{"formula": "zircon gadolinium vanadate", "case": "+1.5% isotropic strain within the (100) plane", "xc": "DD-RSH-CAM", "magnetic moment per atom [μ_B/atom]": 1.17}
{"formula": "Al2GaP3", "sg": "Cc, monoclinic", "case": "+2% uniaxial strain parallel to [100]", "xc": "LDA", "calculated lowest direct bandgap [eV]": 1.821}
{"formula": "Sn2Pb2Rb3Cs", "sg": "Pm, monoclinic", "xc": "PET-OMAD-S (machine-learned potential)", "remark": "without LO-TO splitting", "top zone-centre optical mode [cm-1]": 164}
{"formula": "Au2LaO4", "sg": "I4_1/a, tetragonal", "xc": "SevenNet-l3i5 (machine-learned potential)", "elastic tensor component C44 [GPa]": 31.24, "Poisson's ratio (Voigt–Reuss–Hill average)": 0.376, "speed of sound (longitudinal, polycrystalline) [km/s]": 4.219, "polycrystalline transverse sound velocity [km/s]": 1.880, "elastic-constant Debye temperature T_D [K]": 259.4}
{"formula": "Sn2Mn2Y", "sg": "I4/mmm, tetragonal", "xc": "GGA-PBEsol", "remark": "not the ground state", "DOS within ~0.2 eV of E_F [states/eV per atom]": 0.674, "spin polarization near the Fermi level [%]": -23.36, "maximum atom-resolved spin moment [μ_B]": 2.452}
{"formula": "Ge2PbCl7F", "sg": "Cm, monoclinic", "case": "fixed Ge2SnCl7F cell", "xc": "HSE", "calculated lowest direct bandgap [eV]": 3.123, "harmonic average of the effective mass of holes over crystal directions [mₑ]": 1.505}
{"formula": "SnH3BrClF", "sg": "Pnma, orthorhombic", "xc": "r2SCAN+D3(BJ)", "volume per atom [Å3/atom]": 21.2}
{"formula": "Au8Nb3Ta", "sg": "Immm, orthorhombic", "xc": "LDA", "DOS within ~0.4 eV of E_F [states/eV per atom]": 0.364}
{"formula": "CdH12TeO9", "sg": "R3, rhombohedral", "case": "at 3 GPa", "xc": "mBEEF", "average electron effective mass [mₑ]": 1.85}
{"formula": "Ta2BiInO8", "sg": "I-4, tetragonal", "case": "fixed InBiV2O8 cell", "xc": "GGA-PBEsol", "harmonic average of the effective mass of holes over crystal directions [mₑ]": 2.783}
{"formula": "C7H9NO2S", "sg": "P1, triclinic", "xc": "HSE06+BSE", "lowest direct exciton binding energy [eV]": 1.862, "spectral position of the lowest-energy bright exciton [eV]": 4.207, "index of refraction n at a wavelength of 589 nm accounting for electron-hole attraction": 1.809}
{"formula": "NaH2I", "sg": "P2_1/m, monoclinic", "xc": "PET-MAD-S 1.6+D3(BJ) (machine-learned potential)", "remark": "doubtful; without LO-TO splitting", "top zone-centre optical mode [cm-1]": 4362}
{"formula": "SrCaPd2CuGe3", "sg": "P1", "xc": "GGA-PBEsol", "volume per atom [Å3/atom]": 19.6}
{"formula": "AgPd", "sg": "Pmmn, orthorhombic", "xc": "LDA", "remark": "doubtful: the average over energy may be far from the value at the Fermi level itself, and can even change the other way", "DOS within ~0.2 eV of E_F [states/eV per atom]": 0.650}
{"formula": "Mo3Ti2", "sg": "R-3m, rhombohedral", "xc": "r²SCAN", "E_form [eV/atom]": -0.15}
{"formula": "Cr2Nb2VN5", "sg": "Imm2, orthorhombic", "xc": "r²SCAN", "remark": "doubtful: it includes the strain energy of another functional's geometry", "E_form [eV/atom]": -1.01}
{"formula": "sodium disulfide", "sg": "Cmce, orthorhombic", "xc": "r²SCAN", "volume per atom [Å3/atom]": 22.6, "observed": "NaS (R-3m): volume 26.23 Å³/atom (diffraction)"}
{"formula": "CuCoRuTi3", "sg": "I4/mmm, tetragonal", "case": "biaxially strained by +1.5% in the (001) plane, cell otherwise fixed", "xc": "PET-OMat-S (machine-learned potential)", "strain energy E_s [meV per atom]": 6.753, "mean in-plane stress (negative in compression) [GPa]": 4.972}
{"formula": "germanium carbide", "sg": "P6_3/mmc, hexagonal", "xc": "revTPSS", "remark": "doubtful: it includes the strain energy of another functional's geometry", "E_form [eV/atom]": 0.72}
{"formula": "CoTa", "sg": "P4/nmm, tetragonal", "xc": "HSE", "calculated E_g [eV]": 0.00}
{"formula": "Sn3Se3S2Te", "sg": "Cm", "xc": "rev-vdW-DF2", "E_form [eV/atom]": -0.33}
{"formula": "rhombohedral cadmium metastannate", "xc": "HSE06@PBE", "calculated E_g [eV]": 2.68, "observed": "band gap 3.07 eV (ilmenite)"}
{"formula": "Co2Ta2Hf3", "sg": "C2/m, monoclinic", "case": "at 8 GPa", "xc": "MACE-MPA-0 (machine-learned potential)", "volume per atom [Å3/atom]": 16.5}
{"formula": "NiBa4", "sg": "Pm-3m, cubic", "xc": "HISS", "calculated E_g [eV]": 0.00}